Computed values

We ran r²SCAN on As4Ni2Pd2TiZr2 (Pm) and found that its palladium 4d occupation number per atom is 9.2, its occupied Pd 4d band centre relative to EF is -3.68 eV, its arsenic 4s occupation number per atom is 1.6, its occupied As 4s band centre relative to EF is -12.10 eV, its arsenic 4p occupation number per atom is 3.8 and its occupied As 4p band centre relative to EF is -4.23 eV.
We ran r²SCAN on Al2FeNi (Fm-3m) and found that its ε″ (interband, 0.5 eV) is 49, its ε″ (interband, 0.75 eV) is 41, its ε″ (interband, 1 eV) is 35, its ε″ (interband, 1.25 eV) is 30, its ε″ (interband, 1.5 eV) is 30 and its ε″ (interband, 2 eV) is 17.
When BiS2SeY4 (P2/m) is calculated with r²SCAN, the ε″ (interband, 0.5 eV) is 40, the ε″ (interband, 0.75 eV) is 25, the ε″ (interband, 1 eV) is 15, the ε″ (interband, 1.25 eV) is 15, the ε″ (interband, 1.5 eV) is 12 and the ε″ (interband, 2 eV) is 7.7.
When CeLa2Li3S6 (C2/m) is calculated with HSE06, the calculated bandgap is 2.71 eV.
When C12H16BrNO3 (P-1) is calculated with r2SCAN+rVV10, the electron effective mass at 3° from the b axis is 2.4 m0, the me* at 23° from [1−11] is 14 m0 and the me* at 16° from [10−1] is 24 m0.
When MoNiO9P2Zn (Pnma) is calculated with r2SCAN+U, the mean Bader charge on zinc atoms is 1.46 e, the mean Bader charge on nickel atoms is 1.39 e, the mean Bader charge on molybdenum atoms is 2.42 e, the mean Bader charge on phosphorus atoms is 3.89 e and the mean Bader charge on oxygen atoms is -1.45 e.
We ran r2SCAN+rVV10 on 1T-NbS2 (P-3m1) and found that its average Bader volume of Nb is 12.1 Å^3 and its average Bader volume of S is 23.1 Å^3.
We ran r²SCAN on Ir3Rh2Y (P6/mmm) and found that its average volume per atom is 16.9 Å^3/atom.
When C14H14AgClN4O6 (C2/c) is calculated with r2SCAN+rVV10, the effective electron mass in the b direction is 1.3 m0, the mn* at 16° to the bc-plane normal is 2.3 m0 and the effective electron mass at 16° to the c direction is 40 m0.
We ran r2SCAN+rVV10 on Au2K2Se4Th (C2/m) and found that its occupied Th 5f band center relative to the valence band maximum is -1.86 eV, its selenium 4p occupation number per atom is 4.7 and its occupied Se 4p band center relative to the valence band maximum is -2.93 eV.
When InIr2Sr8 (C2/m) is calculated with r²SCAN, the total spin mag. moment incl. SO coupling is 0.93 μB per formula unit.
We ran r2SCAN+U on triplite (FMn2O4P) and found that its manganese 3d occupation number per atom is 5.2, its occupied Mn 3d band center relative to the valence band maximum is -2.33 eV, its phosphorus 3p occupation number per atom is 1.0, its occupied P 3p band center relative to the valence band maximum is -6.50 eV, its oxygen 2p occupation number per atom is 5.1 and its occupied O 2p band center relative to the valence band maximum is -4.29 eV.
We ran r²SCAN on Mg2S3Sr (P-3m1) and found that its mn* parallel to the (001) plane is 0.47 m0 and its electron m* (∥ c) is 0.59 m0.
We ran r²SCAN on Ti3Al (Pm-3n) and found that its G is 60.7 GPa, its Young's modulus (Y) is 154 GPa, its Poisson's ratio ν is 0.27, its ρ is 4.21 g/cm³, its hydrostatic bulk modulus is 111 GPa and its A^U is 0.07. When Ti3Al (P63/mmc) is measured, the shear modulus is 59 GPa, the Young's modulus is 151 GPa, the Poisson's ratio is 0.31 (polycrystal, 298 K), the density is 4.2 g/cm³ and the bulk modulus is 113 GPa.
We ran r2SCAN+rVV10 on FeNbTe4 (Pmn21) and found that its average Bader volume of Fe is 12.3 Å^3, its average Bader volume of Nb is 14.9 Å^3 and its average Bader volume of Te is 31.6 Å^3.
We ran r²SCAN on KN3O11Pu (C2/c) and found that its NN N–O separation is 1.21 Å, its NN Pu–O separation is 1.74 Å and its NN K–O separation is 2.88 Å.
We ran r²SCAN on S5Sc6Si (C2/m) and found that its lightness (L*) is 59, its a* (CIELAB colour) is -9, its b* coordinate in CIELAB colour space is -7 and its CIELAB chroma C* is 11.
We ran r2SCAN+rVV10 on SrGa2UCl8 (P2/m) and found that its magnetic moment is 0.17 μB/atom.
When TiVO4 (Pm) is calculated with r2SCAN+U, the C11 is 344 GPa, the C12 is 119 GPa, the C13 is 152 GPa, the C22 is 332 GPa, the C23 is 107 GPa and the C33 is 198 GPa.
When Tm2Ni21B6 (Fm-3m) is calculated with r²SCAN, the R at λ = 450 nm is 48 %, the R at λ = 550 nm is 54 %, the R at λ = 633 nm is 56 % and the R at λ = 650 nm is 58 %.
We ran r2SCAN+rVV10 on GaI3La3 (I4132) and found that its Vzz(La) is 6.84 ×10²¹ V/m², its EFG asymmetry parameter η at the La site is 0.45, its La NQCC (absolute value) is 34.1 MHz, its La NQR frequency ν_NQR (highest line) is 7.15 MHz, its Vzz(Ga) is 0.30 ×10²¹ V/m² and its EFG asymmetry parameter η at the Ga site is 0.00.
We ran r2SCAN+U on Co2Na7O6 (Cc) and found that its ΔE to next VB (same spin) is 0.00 eV and its absolute energy difference between the majority- and minority-spin VBMs is 0.13 eV.
We ran r2SCAN+rVV10 on Al2PSb (I-42d) and found that its E(VB) − E(VB−1) is 0.03 eV.
We ran r²SCAN on La3Sn2Y (Ibam) and found that its average Bader volume of La is 28.9 Å^3, its average Bader volume of Y is 22.5 Å^3 and its average Bader volume of Sn is 45.9 Å^3.